- NbSSe (P6_3mc): r2SCAN (remark: doubtful: it includes the strain energy of another functional's geometry) formation energy from the elements -1.09 eV/atom
- Si7C (P-43m), neutral Cu in an interstitial position (Cu_{i}), 32-atom supercell: LDA N(E) within ~0.4 eV of EF 0.185 states/eV per atom
- Al2Ga (Immm): PBE formation energy from the elements 0.03 eV/atom
- ScAl2GaO6 (R3): SevenNet-0 (machine-learned potential) C44 89.30 GPa, ω_max(Γ) of the simulation cell 670.6 cm^-1, energy of mixing ΔE_mix (reference states: Al3GaO6 and Sc3GaO6, both in space group R3) 29.85 meV atom⁻¹, Voigt-Reuss-Hill Poisson ratio ν_VRH 0.300, speed of sound (longitudinal, polycrystalline) 8.611 km/s, aggregate shear-wave velocity VS 4.602 km/s
- SnZnTi2 (Pmmm), neutral Zn-site vacancy (VZn), supercell size: 32 atoms, reference: pure elements: r2SCAN (remark: doubtful: it includes the strain energy of another functional's geometry) energy of formation 2.03 eV
- MoWS3Se (P3m1), Nb-for-W substitution (NbW), 1-in-4 replacement: rev-vdW-DF2 substitution energy E_sub -0.90 eV
- Zn3S2Se(100) slab (Imm2), t_film = 9.6 Å: PBEsol+U conduction band minimum below the vacuum level 3.63 eV
- lithium iodide, (001) slab, around 15 Å in thickness: HSE06@PBE computed energy band gap 5.20 eV
- Ge5C (I-4m2): r2SCAN N(E) within ~0.4 eV of EF 0.086 states/eV per atom
- Bi2Sb2Se3Te3 (Cm), nanosheet, layer number N = 1: PBE+D3(BJ) (remark: doubtful) electron band mass 0.11 m0
- GeMg2Se3(11-20) slab (P-3m1), t_film = 3.9 Å: PBE mean NN distance 2.537 Å, geometric slab thickness excluding atomic radii 2.372 Å, min. internuclear distance 2.514 Å
- GaInPAs(11-20) slab (R3m), t_film = 4.0 Å: LDA conduction band minimum below the vacuum level 3.94 eV
- VTa (Pm-3m): WC N(E) within ~0.4 eV of EF 1.512 states/eV per atom
- BiSbSeTe2 (R3m), nanosheet, 2L: PET-MAD-S 1.6+D3(BJ) (machine-learned potential) cleavage energy 0.36 J/m^2
- indium fluoride(11-20) slab (R-3c), t_film = 13.5 Å: HSE06@PBE ionisation energy 11.46 eV
- hexagonal rhenium diboride: RPBE (remark: doubtful: it includes the strain energy of another functional's geometry) formation energy from the elements -0.41 eV/atom
- HfNbCN (R3m), Mo substituting for Nb, 1 in 7: PBE substitution energy E_sub 1.45 eV
- Al2Mg (P-3m1), neutral Al-on-Mg antisite defect (AlMg), Al-rich limit, 27-atom supercell: LDA energy of formation -0.03 eV
- SiGeO4 (P-4m2), neutral O-site vacancy (VO) (next to 2 Ge), 24-atom supercell: HSE06@PBE computed widest band gap in the vicinity of the Fermi level 2.601 eV, computed HOMO-LUMO gap 2.601 eV
- NiAs-type CrTe (P63/mmc), (11-20) surface, 4.0 Å film: LDA electron work function 4.26 eV
- hexagonal gallium telluride (P6_3/mmc), nanosheet, 3L: PBEsol+D3(BJ) computed energy band gap 0.52 eV; vs lab value: GaTe (P63/mmc): smallest direct gap 1.45 eV (film, optical transmission)
- AuPt (P4/mmm): PBEsol N(E) within ~0.2 eV of EF 1.041 states/eV per atom
- aluminum fluoride (Cmcm), Cd-for-Al substitution (CdAl) (site 1 of 2), 1-in-6 replacement: PBE substitution energy E_sub 8.96 eV
- AlBSb2 (R3m), neutral B-site vacancy (VB), supercell size: 28 atoms, reference: pure elements: PET-OMAD-S (machine-learned potential) energy of formation -1.19 eV
- SnZrBa2O6 (Fm-3m): r2SCAN computed energy band gap 4.33 eV; vs lab value: BaZr0.5Sn0.5O3 (alloy, Pm-3m): band gap 4.2 eV (UV-vis diffuse reflectance at room temperature)
- PdSeS (P2_1/c): RPBE (remark: doubtful: it includes the strain energy of another functional's geometry) formation energy from the elements -0.13 eV/atom
- zinc-blende mercury telluride(110) slab, t_film = 9.2 Å: PBE computed energy band gap 0.67 eV; vs lab value: bulk HgTe (F-43m): band gap 0 eV (a semimetal, at an unstated temperature)
- α-tin monoxide, ε_biaxial = -0.75%, strain plane (001): PBE+D3(BJ) N(E) within ~0.4 eV of EF 0.046 states/eV per atom
- SiSn (R-3m), Sb-for-Si substitution (SbSi), 1-in-14 replacement: PBEsol substitution energy E_sub 0.06 eV
- SnAu5 (R32), neutral Au-on-Sn antisite defect (AuSn), Sn-rich limit, 24-atom supercell: LDA (remark: doubtful: it includes the strain energy of another functional's geometry) energy of formation 0.97 eV
- 3R-MoSSe (R3m), nanosheet, layer number N = 1: LDA computed energy band gap 1.71 eV; vs lab value: MoSSe (P3m1): band gap 1.96 eV (film, 1 layer, 13 K, scanning tunnelling spectroscopy)
- BiBaLi (P-6m2): PBE+rVV10L (remark: doubtful: it includes the strain energy of another functional's geometry) formation energy from the elements -0.78 eV/atom